Cu3Cr4(PO4)6 (P-1): theory against experiment

Volume. In the lab it is 10.67 Å³/atom (diffraction). Calculations give 10.71 Å³/atom with r2SCAN+U.